Simulation summary

formula, space group, case, measured, theory, remark, calculated smallest direct gap [eV]
monoclinic ordered W0.5Mo0.5STe, P2/m, "2D sheet, 3 layers thick", -, rVV10, -, 1.011
orthorhombic CsPSSe2 (1 1 0), Immm, d_slab = 11.4 Å, -, HSE, -, 2.588
Ca2MoN3, P-1, "(001) surface, 11.8 Å film", -, HSE, -, 2.341
BaMgBiH, P4/nmm, "(100) surface, 4.7 Å film", -, HSE, -, 1.613
orthorhombic GeO2, Pna2_1, -, "GeO2 (rutile, P42/mnm): band gap 4.68 eV", BEEF-vdW, -, 3.891
Pb3Sn2SeTe4, I4/mmm, "(100) surface, 8.9 Å film", -, HSE, -, 0.920
orthorhombic CuBSe2 (0 1 0), Pna2_1, d_slab = 11.0 Å, -, N12-SX, -, 2.789
monoclinic Li2HgHF6 (1 0 0), C2/m, d_slab = 11.2 Å, -, HSE, doubtful: the gap is so narrow that the bands may be crossed or inverted, 0.065
monoclinic Sn2Te5 (1 0 0), C2/m, d_slab = 17.5 Å, -, HSE, -, 1.261
CaCl2, -, "(101) slab, ≈14 Å thick, Cl → I substitution at the outermost Cl sites", -, HSE, -, 4.911
tetragonal Fr2VOF5 (1 0 0), I4mm, d_slab = 9.5 Å, -, HISS+SOC, -, 5.398
orthorhombic Cd2HgSSe2 (1 0 0), Cmc2_1, d_slab = 12.8 Å, -, GGA-PBEsol, -, 1.002
tetragonal HfGeO4 (1 0 0), P-42_1m, d_slab = 9.2 Å, -, HISS, -, 5.854
MgC2, -, "(110) slab, approximately 14 Å thick", -, HSEsol, -, 3.463
tetragonal ordered CdS0.5Se0.5 (1 1 0), I4_1/amd, d_slab = 7.8 Å, -, HISS, -, 1.341
monoclinic ordered InP0.6As0.4, C2, -, "InP0.6As0.4 (alloy, F-43m): band gap 0.93 eV (film, 4 K, photoluminescence)", EV93, -, 0.792